First-principles data

* Ga1 In3 S3 Te1 in Pm, +1% (001) biaxial strain: DFT (r2SCAN) lattice constant a 4.931 Å, b-axis lattice constant 4.042 Å, cell length c 10.65 Å, crystal density 4.989 g/cm^3, average nearest-neighbour interatomic distance 2.515 Å, distance from gallium to the closest atom in its first coordination shell 2.326 Å
* Al4 Ba1 in I4/mmm, -0.75% (001) biaxial strain: DFT (r2SCAN) (remark: without LO-TO splitting) highest optical phonon frequency at Γ 330 cm-1
* Br4 Cl2 Cs2 Ir1 in I4/mmm: DFT (r2SCAN) E_form -1.35 eV/atom
* tetragonal bismuth titanate, at 5 gigapascals: DFT (PBEsol) calculated minimum direct energy gap 2.530 eV
* SrCa4Ag5 in P4/mmm, -0.5% biaxial strain in the (001) plane: optB88-vdW density of states within about 0.2 eV of the Fermi energy 0.707 states/eV per atom
* Ca2MgO3 in P-3m1: WC calculated minimum direct energy gap 4.362 eV
* As1 Ge1 H1 Rb2 in P21/m: PET-MAD-S 1.6 (machine-learned potential) compression modulus 22 GPa
* Au2 K1 P1 in I-42d, -1.5% (001) biaxial strain: DFT (r2SCAN) lattice constant a 5.706 Å, cell length c 14.73 Å, crystal density 6.427 g/cm^3, average nearest-neighbour interatomic distance 2.637 Å, distance from potassium to the closest atom in its first coordination shell 3.539 Å, maximum first-shell K–neighbour separation r_max 4.035 Å
* ilmenite zinc metastannate, at 10 gigapascals: SCAN0 calculated bandgap energy 4.75 eV; vs measured: ZnSnO3 (R-3) at ambient pressure: optical gap = 3.7 eV (at an unstated temperature, by optical absorption)
* Co1 Se5 Ta1 in Cmcm, +1.5% strain applied along the [100] axis: hybrid DFT (HSE06) density of states within about 0.4 eV of the Fermi energy 0.338 states/eV per atom
* Ge1 Mn1 Sm1 in P4/nmm: PBEsol+DMFT (remark: 4f levels left out) calculated bandgap energy 0.00 eV
* Al4 As4 P1 Sb1 in Imm2, at 8 gigapascals: DFT (r2SCAN) maximum first-shell Sb–neighbour separation r_max 2.716 Å, relative change in volume ΔV/V_0 -9.488 %